Computed values

HSE06 run on AlGa₂InN₂Sb₂ (Pm) finished: cell volume per atom = 20.3 A^3/atom
SOGGA11 run on ringwoodite (Mg₂SiO₄) finished: E_f = -2.35 eV per atom [experiment: formation enthalpy = -513.3 kcal/mol (spinel, 298 K)]
PBEsol run on Ca2PdPtGe6 (Amm2) finished: K0 = 88 GPa
HSE06 run on Al₂SiTe (I-42d) finished: E_f = -0.22 eV per atom
LDA run on AlCuCOCl₄ (P-1), under uniaxial strain of +0.5% in the [100] direction finished: cell volume per atom = 21.1 A^3/atom [experiment: unstrained AlCuCOCl4 (P-1): volume = 24.41 Å³/atom (298 K, diffraction)]
PET-MAD-S 1.6 (machine-learned potential) run on scheelite-type VLuO₄ (I4₁/a), under biaxial strain of +1% in the (110) plane finished: cell volume per atom = 11.4 A^3/atom [experiment: unstrained VLuO4 (I41/amd): volume = 12.80 Å³/atom (298 K, diffraction)]
HSE06 run on SnTiS₂Te₂ (C2) finished: E_f = -0.58 eV per atom
PBEsol run on GaSc₂N₃ (I4/mmm) (remark: without LO-TO splitting) finished: highest-frequency Γ mode without LO–TO splitting = 647 cm⁻¹
rVV10 run on orthorhombic GeSe, under uniaxial strain of +0.5% in the [010] direction finished: lowest zone-center optical phonon frequency (negative if imaginary) = 22.67 cm⁻¹
HSE06 run on BaNiPF (P4/nmm), +1.6% biaxial strain in the (001) plane, other dimensions held finished: near-Fermi-level density of states (DOS, window half-width ≈ 0.2 eV) = 0.281 states/eV per atom
PBEsol run on KLu2NbO6 (R3) finished: calculated energy band gap = 3.60 eV
HSEsol run on V₂GaYO₈ (I-4) finished: calculated energy band gap = 3.30 eV
PET-OMat-S (machine-learned potential) run on CrY₂N₃ (C2/m) finished: E_f = -1.17 eV per atom
SevenNet-0 (machine-learned potential) run on SnTe₃ (P4/mmm) (remark: without LO-TO splitting) finished: highest-frequency Γ mode without LO–TO splitting = 75 cm⁻¹
PBEsol run on SnZnCdSe₄ (I-4) (remark: doubtful) finished: static εr = 12.1
optB88-vdW run on MnF₃ (Pm-3m) (remark: without LO-TO splitting) finished: highest-frequency Γ mode without LO–TO splitting = 537 cm⁻¹